Simulation summary

We ran HSEsol on ZnTe (F-43m) and found that its average volume per atom is 28.0 Å^3/atom. In the lab, ZnTe (F-43m) shows a volume of 28.22 Å³/atom (diffraction).

We ran LDA on rock-salt RbI (Fm3̄m) and found that its average volume per atom is 44.8 Å^3/atom. When it is measured, the volume is 49.47 Å³/atom (diffraction).

We ran r2SCAN-L on orthorhombic alpha-CuSCN and found that its average volume per atom is 16.3 Å^3/atom. In the lab, it shows a volume of 16.53 Å³/atom (diffraction).

When Sr(NO3)2 (Pa-3) is calculated with BLYP, the average volume per atom is 14.4 Å^3/atom. Measurements on it find a volume of 13.09 Å³/atom (diffraction).

We ran vdW-DF3-opt2 on orthorhombic CsNbB₂O₆ (Pmn2₁) and found that its average volume per atom is 14.6 Å^3/atom. In the lab, it shows a volume of 14.58 Å³/atom (diffraction).

When alpha-PdSn₂ is calculated with BLYP, the average volume per atom is 24.3 Å^3/atom. Experimentally, it has a volume of 21.37 Å³/atom (diffraction).

When pyrochlore Nd₂Zr₂O₇ is calculated with HSE06+D3, the average volume per atom is 13.6 Å^3/atom. When Nd2Zr2O7 (Fd-3m) is measured, the volume is 13.86 Å³/atom (diffraction).

When LiFePO4 (Pnma) is calculated with PBE+U, the average volume per atom is 10.8 Å^3/atom. As measured, LiFePO4 (Pnma) has a volume of 10.40 Å³/atom (293 K, diffraction).

When orthorhombic Ag₈SiS₆ (Pna2₁) is calculated with PBEsol (remark: it relaxed far from the starting structure), the average volume per atom is 18.9 Å^3/atom. Measurements on it find a volume of 19.59 Å³/atom (diffraction).

When cubic SrF₂ is calculated with PBEsol, the average volume per atom is 15.9 Å^3/atom. In the lab, SrF2 (Fm-3m) shows a volume of 15.54 Å³/atom (diffraction).

When tetragonal Co₂B (I4/mcm) is calculated with r2SCANh, the average volume per atom is 8.6 Å^3/atom. Measurements on Co2B (I4/mcm) find a volume of 8.85 Å³/atom (diffraction).

We ran LAK on orthorhombic K₃Cu₃Th₂S₇ (Cmcm) and found that its average volume per atom is 24.2 Å^3/atom. As measured, K3Cu3Th2S7 (Pbcn) has a volume of 23.32 Å³/atom (273 K, diffraction).

We ran vdW-DF3-opt2 on monoclinic Cu₂GeS₃ and found that its average volume per atom is 18.5 Å^3/atom.

We ran optB86b-vdW on rhombohedral TiF3 (R-3c) and found that its average volume per atom is 14.5 Å^3/atom. Experimentally, it has a volume of 14.53 Å³/atom (diffraction).

When FeSi-type CrSi is calculated with r2SCANh, the average volume per atom is 12.5 Å^3/atom. Experiment gives CrSi (P213) a volume of 12.33 Å³/atom (diffraction).

When Zn2GeO4 (R-3) is calculated with PBE+D3, the average volume per atom is 13.6 Å^3/atom. In the lab, it shows a volume of 13.41 Å³/atom (diffraction).

When C15 NbCr₂ (Fd3̄m) is calculated with PET-OMATPES (a learned potential that was trained on r2SCAN), at its own relaxed structure and not DFT's, the average volume per atom is 13.9 Å^3/atom. Experimentally, it has a volume of 14.13 Å³/atom (diffraction).

When sphene (CaTiSiO₅) (C2/c) is calculated with vdW-DF2, the average volume per atom is 12.2 Å^3/atom. In experiments on it, the volume is 11.43 Å³/atom (diffraction).

We ran LDA on Na2Ga2GeS6 (Fdd2) and found that its average volume per atom is 22.2 Å^3/atom. In the lab, Na2Ga2GeS6 (Fdd2) shows a volume of 23.31 Å³/atom (293 K, diffraction).

We ran LDA on Al and found that its average volume per atom is 15.8 Å^3/atom. Measurements on it find a volume of 16.60 Å³/atom (diffraction).

We ran LAK on orthorhombic ZnSiN2 (Pna21) and found that its average volume per atom is 10.5 Å^3/atom.

When trigonal Rb₃Sb₂Br₉ (P3̄m1) is calculated with revPBE+D3, the average volume per atom is 36.7 Å^3/atom. As measured, it has a volume of 37.89 Å³/atom (diffraction).

When tetragonal Fe₂As (P4/nmm) is calculated with LAK, the average volume per atom is 14.9 Å^3/atom. When it is measured, the volume is 13.10 Å³/atom (diffraction).

We ran vdW-DF-cx on C-type La₂O₃ and found that its average volume per atom is 18.1 Å^3/atom. Experiment gives it a volume of 18.62 Å³/atom (diffraction).

When O'3-NaNiO₂ (C2/m) is calculated with vdW-DF3-opt2, the average volume per atom is 9.9 Å^3/atom. In the lab, it shows a volume of 9.98 Å³/atom (diffraction).

When cubic SiB₆ is calculated with HSE06, the average volume per atom is 9.9 Å^3/atom. Experiment gives SiB6 (Pm-3m) a volume of 10.06 Å³/atom (diffraction).

When cubic SiI₄ (Pa3̄) is calculated with MACE-MPA-0 (a learned potential that was trained on PBE), at its own relaxed structure and not DFT's, the average volume per atom is 54.6 Å^3/atom. In experiments on SiI4 (Pa-3), the volume is 42.98 Å³/atom (diffraction).

When Heusler LiPd2Ge (Fm-3m) is calculated with HSE06+D3, the average volume per atom is 12.9 Å^3/atom.

We ran optB88-vdW on orthorhombic GdNi (Cmcm) and found that its average volume per atom is 20.2 Å^3/atom. Measurements on GdNi (Cmcm) find a volume of 20.62 Å³/atom (diffraction).

When tetragonal CoF₂ (P4₂/mnm) is calculated with r2SCAN+U, the average volume per atom is 11.7 Å^3/atom. Experiment gives it a volume of 11.68 Å³/atom (diffraction).

When C49 ZrSi₂ is calculated with PBE, the average volume per atom is 16.8 Å^3/atom. As measured, it has a volume of 16.79 Å³/atom (diffraction).

We ran r2SCAN+D3 on chalcostibite CuSbS₂ (Pnma) and found that its average volume per atom is 20.4 Å^3/atom. Measurements on it find a volume of 20.69 Å³/atom (diffraction).